Simulation summary

At the rev-vdW-DF2 level, SnGeSSe3 (P3m1) ((0001) biaxial strain, ε∥ = +2.4%, ε⊥ = 0) shows a strain energy Es of 9.679 meV/atom and an average in-plane stress (tensile positive) of 2.212 GPa.
At the SevenNet-l3i5 (machine-learned potential) level, intermetallic Pt2Ag3 (R-3m) shows a formation enthalpy of -0.01 eV per atom.
At the PBEsol level, lanthanum lutetium aluminum oxide (La2LuAlO6) (I4/m) shows a median optical transition energy of 8.031 eV.
At the PBEsol level, Ti2Sn (P63/mmc) (+2.4% biaxial strain in the (10-10) plane) shows a V/N of 18.3 A^3/atom. In the lab, unstrained Ti2Sn (P63/mmc) shows a volume of 17.81 Å³/atom (diffraction).
At the N12 level, ErNiAs (F-43m) shows a magnetization M of 0.93 μB/atom.
According to rVV10, C8H6N2O2S4 (P-1) (at 1 GPa) has a V/N of 11.5 A^3/atom. As measured, C8H6N2O2S4 (P-1) at ambient pressure has a volume of 12.81 Å³/atom (298 K, diffraction).
At the SCAN+rVV10 level, TiN (P-6m2) shows a formation enthalpy of -1.71 eV per atom. Measurements on TiN (cubic, Fm-3m) find a formation enthalpy of -338 kJ/mol (298 K).
According to PET-MAD-S 1.6 (machine-learned potential), intermetallic HfIrIn5 (P4/mmm) has an elastic constant C44 of 27.40 GPa, an isotropic Poisson ratio (VRH) of 0.350, a longitudinal wave speed cL in a polycrystal of 3.513 km/s, a polycrystalline transverse sound velocity of 1.688 km/s and a θD^el of 202.6 K.
At the r2SCAN level, In2AgAsSe2 (I-4m2) shows an elastic constant C44 of 21.39 GPa, an isotropic Poisson ratio (VRH) of 0.353, a longitudinal wave speed cL in a polycrystal of 3.699 km/s, a polycrystalline transverse sound velocity of 1.763 km/s and a θD^el of 193.9 K.
At the HSE06+D3(BJ) level, C34H28N4 (C2/m) (at 6 gigapascals) shows a lowest zone-centre optic mode frequency (negative when imaginary) of -83.47 cm^-1.
According to BEEF-vdW, magnesium scandium oxide (Mg2Sc6O) (Fm-3m) (-2.4% (001) biaxial strain) has a near-Fermi-level density of states (DOS, window half-width ≈ 0.2 eV) of 1.118 states/eV per atom, a strain energy Es of 8.553 meV/atom and an average in-plane stress (tensile positive) of -2.784 GPa.
At the PBEsol level, CaSrSSe (R3m) shows a formation enthalpy of -2.11 eV per atom.
According to HSE06, intermetallic PdNiSn2 (P4mm) (+1.5% (001) biaxial strain) has a near-Fermi-level density of states (DOS, window half-width ≈ 0.2 eV) of 0.259 states/eV per atom and a mean carrier speed at the Fermi energy of 8.637 10⁵ m/s.
According to HSE06+D3, 1T-HfSe2 (shear strain of +1.12% between the [11-20] and [1-100] directions) has a calculated band-gap energy of 1.08 eV. Experimentally, unstrained HfSe2 (P-3m1) has a band gap of 1.13 eV.
At the r²SCAN+D3(BJ) level, Tl3Ga3Se4Te2 (Cm) shows a formation enthalpy of -0.38 eV per atom.
According to PBEsol, strontium nitride (Sr3N2) (C2/m) has a formation enthalpy of -0.59 eV per atom. Experimentally, Sr3N2 (phase not stated) has a formation enthalpy of -0.81091 eV/atom (298 K).
At the r2SCAN level, cadmium mercury zinc selenide (Cd2HgZnSe4) (Imm2) shows a hole eff. mass (directional harmonic avg.) of 0.166 m₀ and a total-energy difference E − E(ordered Amm2) of -1.829 meV/atom.
According to PET-OMAD-S (machine-learned potential), magnesium lead selenide (MgPb3Se4) (P-43m) (remark: without LO-TO splitting) has a highest optical phonon frequency at Γ of 229 cm^-1.
According to vdW-DF-C09, C10H22MnN4O16P4 (P-1) has a max. atomic spin moment ms of 4.529 μ_B.
At the r2SCAN level, ZrTaV4 (I212121) shows a formation enthalpy of -0.01 eV per atom.
According to CHGNet 0.3.0 (machine-learned potential), titanium selenide (Ti5Se4) (I4/m) has an elastic constant C44 of 23.48 GPa, an isotropic Poisson ratio (VRH) of 0.395, a longitudinal wave speed cL in a polycrystal of 4.268 km/s, a polycrystalline transverse sound velocity of 1.780 km/s and a θD^el of 227.0 K.
At the HSE06 level, intermetallic Ti4CoCu8Al3 (P4/mmm) (+0.8% (001) biaxial strain) (remark: doubtful: the cells may be in different spin or electronic states, so their differences needn't come from the stated change) shows a near-Fermi-level density of states (DOS, window half-width ≈ 0.4 eV) of 0.382 states/eV per atom, an electron spin polarization in an energy window around EF of 9.70 % and a max. atomic spin moment ms of 2.096 μ_B.
According to PBEsol, FeCo2Ni (P2/m) has a mean Co-site bond distance (CN = 12) of 2.464 Å.
At the PBEsol level, cesium rubidium iridium oxide (Cs2RbIrO6) (Fm-3m) (remark: without LO-TO splitting) shows a highest optical phonon frequency at Γ of 782 cm^-1.